HSE06@PBE run on In4S5Se [C2] (remark: doubtful: the step to a band edge, which was taken from another method's bands, may not hold here) finished: calculated minimum direct band gap = 0.813 eV
DFT-r2SCAN run on Si2GeO6 [C222], -1% biaxial strain in the (010) plane finished: average volume per atom = 14.4 A^3/atom
DFT-PBEsol run on BaMgAsF [P4/nmm, tetragonal] finished: average volume per atom = 22.7 A^3/atom
PBE0 run on In2TeS [Fmmm, orthorhombic] finished: calculated minimum direct band gap = 0.904 eV
DFT-r2SCAN run on Cd2SeTe [P3m1, trigonal] finished: average volume per atom = 32.0 A^3/atom
DFT-PBEsol run on ScBi2FeO6 [R3], -0.75% uniaxial strain along [0001] (remark: not the ground state) finished: total magnetic moment per atom = 0.50 μ_B/atom
DFT-r2SCAN run on GaSBr [Pmmn, orthorhombic] (remark: doubtful: it includes the strain energy of another functional's geometry) finished: enthalpy of formation = -0.80 eV atom⁻¹
DFT-r2SCAN run on InSbNi2O6 [R3] finished: largest atomic spin magnetic moment = 1.617 μB; vs expt.: ordered moment 1.89 μB (for Ni, at 1.7 K, by neutron diffraction, on a powder)
PW91 run on wurtzite GaN [P63mc] finished: G_H = 99.51 GPa, aggregate Young's modulus Y (VRH) = 253.2 GPa, elastic tensor component C11 = 330.6 GPa, elastic tensor component C12 = 130.2 GPa, elastic tensor component C13 = 96.96 GPa, elastic tensor component C33 = 357.9 GPa; vs expt.: shear modulus 120 GPa (isotropic average), Young's modulus 308 GPa (single crystal), C11 390 GPa (wurtzite, single crystal, bulk), C12 145 GPa (298 K), C13 106 GPa (wurtzite), C33 398 GPa (wurtzite, single crystal, bulk)
PET-OMat-S (machine-learned potential) run on TaVC2 [P4/mmm, tetragonal] (remark: without LO-TO splitting) finished: highest phonon wavenumber at q = 0 (without LO–TO splitting) = 672 1/cm
DFT (LDA) run on BaPbO2S [P4/mmm], at 10 GPa finished: density of states at the Fermi level = 0.228 states/eV per atom
DFT-r2SCAN run on Ca2NH [P-6m2, hexagonal], at 6 gigapascals finished: average volume per atom = 16.4 A^3/atom; vs expt.: Ca2NH (Fd-3m) at ambient pressure: volume 16.28 Å³/atom (293 K, diffraction)
PET-OMAD-S (machine-learned potential) run on Ir3AgCu4Al8 [Cm] (remark: without LO-TO splitting) finished: highest phonon wavenumber at q = 0 (without LO–TO splitting) = 413 1/cm
DFT (LDA) run on orthorhombic NiGe [Pnma], +1.5% biaxial strain in the (001) plane finished: calculated electronic band gap = 0.00 eV
MEAM (force field) run on Fe4Mn [I4/mmm, tetragonal] finished: average volume per atom = 11.8 A^3/atom
rSCAN run on V2O2Se [I4_1md, tetragonal], at 3 gigapascals finished: N(E) within ~0.2 eV of E_F = 0.613 states/eV per atom, electron spin polarization in an energy window around E_F = 59.56 %, largest atomic spin magnetic moment = 1.582 μB
revPBE run on TaW2 [I4/mmm] finished: average volume per atom = 16.9 A^3/atom
DFT-PBE run on Ag2CuSn [P2_1/m, monoclinic], ε_biax = -1.2% in the (001) plane finished: lattice parameter a = 4.907 Å, b lattice parameter = 4.604 Å, lattice constant c = 6.312 Å, mass density = 9.268 g cm⁻³, mean NN distance = 2.780 Å, shortest Sn–X distance (X in the first shell) = 2.726 Å
DFT (LDA) run on GaVO2Se2 [P-6m2, hexagonal] (remark: doubtful: it includes the strain energy of another functional's geometry) finished: enthalpy of formation = -1.12 eV atom⁻¹
DFT-r2SCAN run on TiRuO3 [R-3, rhombohedral] finished: mass density = 6.263 g cm⁻³, mean NN distance = 1.992 Å, lattice parameter a = 5.272 Å, lattice constant c = 13.02 Å, shortest distance between ruthenium and a neighbouring atom = 2.086 Å
HSE06@PBE run on MgGeSn2N4 [C2], +4.5% shear strain between [001] and [010] finished: calculated electronic band gap = 1.52 eV
DFT-PBE run on L1₁-ordered CuPt finished: lattice parameter a = 2.736 Å, lattice constant c = 12.96 Å, mass density = 15.34 g cm⁻³, mean NN distance = 2.676 Å, shortest distance between platinum and a neighbouring atom = 2.676 Å; vs expt.: a = 2.7, c = 12.9 Å (L1_1 (rhombohedral, ordered)); CuPt (hongshiite, R-3m): density 15.63 g/cm³
PET-OMAD-S+D3(BJ) (machine-learned potential) run on RbMg2AsSe [I-4m2, tetragonal] finished: lowest Γ-point phonon frequency excluding acoustic modes (imaginary reported as negative) = 23.27 1/cm
MACE-MPA-0 (machine-learned potential) run on GeZrO3 [Amm2, orthorhombic] finished: average volume per atom = 14.8 A^3/atom
PBE+U run on AgNiW2O8 [C2/c, monoclinic] finished: largest atomic spin magnetic moment = 1.810 μB
DFT-PBEsol run on PdAuSn6Bi2 [P2, monoclinic], ε_biax = +1.2% in the (100) plane finished: elastic strain energy = 1.610 meV per atom, ⟨σ_∥⟩ (tension positive) = 0.953 GPa
PBE0@PBE run on CuPt-ordered GaAlAs2, under uniaxial strain of +3.6% in the [0001] direction finished: calculated electronic band gap = 2.04 eV
PET-MAD-S 1.6 (machine-learned potential) run on MgZn2O3 [Cmc2_1, orthorhombic], ε_biax = +1.5% in the (001) plane finished: elastic strain energy = 3.300 meV per atom, ⟨σ_∥⟩ (tension positive) = 2.921 GPa
DFT-PBEsol run on CdZnNb2O7 [C2, monoclinic] finished: average O-site bond length (first coordination sphere) = 2.026 Å
MACE-MPA-0 (machine-learned potential) run on Y3AlN4 [R-3m, rhombohedral], using the Sc3AlN4 cell parameters finished: lowest Γ-point phonon frequency excluding acoustic modes (imaginary reported as negative) = 150.7 1/cm
DFT (LDA) run on Ba3SrBi2 [Immm, orthorhombic] finished: N(E) within ~0.2 eV of E_F = 0.374 states/eV per atom
PBE+D3(BJ) run on TaTiS2Se2 [C2/m, monoclinic], ε_biax = -1.5% in the (100) plane finished: lattice parameter a = 13.13 Å, b lattice parameter = 3.349 Å, lattice constant c = 5.807 Å, mass density = 6.495 g cm⁻³, mean NN distance = 2.464 Å, shortest Ta–X distance (X in the first shell) = 2.452 Å